We ran r2SCAN on AgSnSb₂ [Cmmm, #65] (remark: doubtful) and found that its N(E) within ~0.2 eV of E_F is 0.474 states/eV per atom.
We ran r2SCAN on Ge₈S₃Se₄Te [R3m, #160] and found that its length of lattice vector a is 3.890 Å, its lattice constant c is 85.54 Å, its ρ_calc is 4.979 g cm⁻³ and its mean NN distance is 2.604 Å.
When Zr₃AgZn₂ [P4/mmm, #123] is calculated with r2SCAN, the mean atomic volume is 19 Å3/atom.
When CdZnTe₂ [I4̄2d, #122] is calculated with r2SCAN, the mean atomic volume is 32 Å3/atom.
When trilithium nitride [Pm3̄m, #221] is calculated with PBEsol, the mean atomic volume is 14 Å3/atom. In experiments on Li3N (P6/mmm), the volume is 11.36 Å³/atom (diffraction).
When WRhAl [P3₁12, #151] is calculated with PBEsol, the elastic stiffness constant C33 is 430.1 GPa, the elastic stiffness constant C44 is 64.46 GPa, the isotropic Poisson ratio (VRH) is 0.388, the polycrystalline longitudinal sound velocity is 5.098 km s⁻¹, the shear sound speed (polycrystalline) is 2.185 km s⁻¹ and the Debye characteristic temperature from elastic data is 302.0 K.
When Cs₂HgPbSe₄ [I4̄, #82] is calculated with SOGGA11, the elastic stiffness constant C13 is 10.17 GPa, the elastic stiffness constant C33 is 16.23 GPa, the elastic stiffness constant C44 is 7.80 GPa, the isotropic Poisson ratio (VRH) is 0.322, the polycrystalline longitudinal sound velocity is 2.182 km s⁻¹ and the shear sound speed (polycrystalline) is 1.119 km s⁻¹.
We ran r2SCAN+rVV10 on NiC₂N₂SeS [Cm, #8] and found that its average S nearest-neighbor distance is 1.646 Å and its average Se nearest-neighbor distance is 1.793 Å.